First-principles data

Measurements on Na2CrO4 (Cmcm) find a = 5.862, b = 9.251, c = 7.145 Å (diffraction, on the paper's own axes) and a density of 2.72 g/cm³ (orthorhombic, 298 K). At the PBEsol level, sodium chromate (space group Cmcm) shows a lattice constant a of 5.855 Å, a lattice constant b of 9.217 Å, a lattice constant c of 7.105 Å, a density of 2.806 g/cm³, a mean distance to the nearest neighbour of 1.840 Å and a mean distance from Cr to its 4 nearest neighbours of 1.647 Å. According to PBEsol, Cl_Se in cadmium chromium selenide (space group I4₁/amd) (1/16 substitution) has a lattice constant a of 7.583 Å, a lattice constant c of 10.68 Å, a mean distance from the doped site to its 4 nearest neighbours of 2.614 Å and a change in volume per atom of 0.624 %. According to PBEsol, Sn₂Ge₃Si₃ (space group P1) has a lattice constant a of 4.103 Å, a lattice constant b of 7.110 Å and a lattice constant c of 13.57 Å. At the PBEsol level, Pb substituting for In (next to 1 As and 3 Sb) in In2AlAsSb2 (space group P3m1) (under +2% of biaxial strain in the (0001) plane (on the ordered crystal's own axes), 1 in 8) shows a lattice constant a of 4.516 Å, a lattice constant c of 10.81 Å, a mean distance from the doped site to its 4 nearest neighbours of 2.875 Å and a change in volume per atom of 0.960 %. Experiment gives ScN (Fm-3m) a = 4.505 Å (NaCl type) and a density of 4.21 g/cm³ (cubic, theoretical density). At the PBEsol level, rock-salt ScN (space group Fm-3m) shows a lattice constant a of 4.464 Å, a density of 4.402 g/cm³, a mean distance to the nearest neighbour of 2.232 Å and a mean distance from Sc to its 6 nearest neighbours of 2.232 Å. According to PBE, Cd₂ZnS₂Se (space group P3m1) has a lattice constant a of 4.131 Å and a lattice constant c of 10.25 Å. At the PBEsol level, Mg3Zn4S6Se (space group P1) shows a lattice constant a of 3.888 Å, a lattice constant b of 6.756 Å and a lattice constant c of 11.76 Å. At the PBEsol level, Co₄HfZrSi₄ (space group Cmmm) shows a lattice constant a of 5.238 Å, a lattice constant b of 9.580 Å, a lattice constant c of 5.238 Å, a density of 7.806 g/cm³, a mean distance to the nearest neighbour of 2.352 Å and a mean distance from Si to its 5 nearest neighbours of 2.245 Å.